{"compound": "Pd2InAl", "space_group": "Fm-3m", "method": "r²SCAN", "volume [Å³/atom]": 15.9}
{"compound": "Dy3GaO6", "space_group": "Cmc21", "experiment": "volume = 13.43 Å³/atom (diffraction)", "method": "r2SCAN+rVV10", "volume [Å³/atom]": 13.1}
{"compound": "rhombohedral CuAlP2S6", "space_group": "R3, #146", "method": "HSE06+D3", "volume [Å³/atom]": 18.8}
{"compound": "orthorhombic Sc6ZnTe2", "space_group": "Pnma, #62", "method": "r2SCAN+rVV10", "bulk modulus [GPa]": 72}
{"compound": "MoGeAs", "space_group": "C2/m", "system": "(20-3) surface", "method": "r²SCAN", "work function [eV]": 4.78}
{"compound": "HfZrO4", "space_group": "P21/c", "method": "r²SCAN", "density [g/cm³]": 7.27, "energy above competing phases [meV/atom]": 52, "cohesive energy [eV/atom]": 7.62}
{"compound": "tetragonal Fe3Ni4Ga", "space_group": "P4/mmm, #123", "method": "r²SCAN", "largest atomic moment [μB]": 3.06, "magnetisation [T]": 1.43, "size of the spin polarisation at Fermi level [%]": 50, "lead of parallel spins over the best other order [meV per magnetic atom]": 38}
{"compound": "Y2Mn2O7", "space_group": "Fd-3m", "system": "(211) surface", "method": "r²SCAN", "ionization potential [eV]": 5.09}
{"compound": "rhombohedral K4MgCl6", "space_group": "R-3c, #167", "method": "TDDFT on the F centre (PBE0, in an embedded cluster)", "mean energy of the F centre's absorption band by TDDFT [eV]": 2.78, "photon energy of the lowest part of the F centre's band by TDDFT [eV]": 2.56, "splitting of the F centre's band by TDDFT [eV]": 0.45}
{"compound": "monoclinic Sc5Mo2", "space_group": "C2/m, #12", "method": "r²SCAN", "volume [Å³/atom]": 20.8}
{"compound": "monoclinic RaSm2Mo4O16", "space_group": "C2/c, #15", "method": "HSE06", "remark": "4f moments left out", "magnetic moment [μB/atom]": 0.00}
{"compound": "bixbyite indium sesquioxide", "space_group": "Ia-3, #206", "system": "point defect H_i", "method": "the study of a defect in DD-RSH-CAM (with r2SCAN's lattice and size correction)", "formation energy of interstitial H⁺ at the valence-band top, from H2 gas, by DD-RSH-CAM [eV]": -2.95}
{"compound": "orthorhombic Sc5Si4(010)", "space_group": "Pnma, #62", "method": "r²SCAN", "surface energy [J/m2]": 1.32}
{"compound": "cubic La2Pt2O7(331)", "space_group": "Fd-3m, #227", "method": "r²SCAN", "remark": "may be polar", "surface energy [J/m2]": 1.34}
{"compound": "Ga4SnSb2Te", "space_group": "I-42m", "system": "(112) surface", "method": "r²SCAN", "remark": "may be polar", "surface energy [J/m2]": 0.62}
{"compound": "rhombohedral Y4AlSe2", "space_group": "R-3m, #166", "method": "r²SCAN", "mean surface energy of the equilibrium shape [J/m²]": 0.82, "flatness of the equilibrium shape": 1, "elongation of the equilibrium shape": 1.08, "sphericity of the equilibrium shape": 0.87, "formation energy of a 5 nm particle [eV per atom]": -1.031}